With r2SCAN, we obtain for Nb3AlC2 in P63/mmc a phonon-limited resistivity at 300 K of 58.0 μΩ cm.
Calculations on TbIr2Si2 in I4/mmm with r2SCAN yield a phonon-limited resistivity at 300 K of 19.0 μΩ cm.
With r2SCAN, we obtain for orthorhombic BaNi2Ge in Pmmn, no. 59 a phonon-limited resistivity at 300 K of 20.0 μΩ cm.
Calculations on orthorhombic TbNiGe3 in Cmmm, no. 65 with r2SCAN yield a phonon-limited resistivity at 300 K of 29.0 μΩ cm.
With r2SCAN, we obtain for orthorhombic MgAg4Al in Amm2, no. 38 a phonon-limited resistivity at 300 K of 6.1 μΩ cm.
With r2SCAN, we obtain for hcp Zn in P63/mmc a phonon-limited resistivity at 300 K of 6.3 μΩ cm. As measured, it has a resistivity of 5.9 μΩ cm (polycrystal, 293 K, handbook value).
With PBEsol + SOC, we obtain for orthorhombic tungsten digermanide (WGe2) in Pnma, no. 62 a phonon-limited resistivity at 300 K of 47.0 μΩ cm.
With PBEsol, we obtain for tetragonal CoPt2 in I4/mmm, no. 139 a phonon-limited resistivity at 300 K of 4.1 μΩ cm.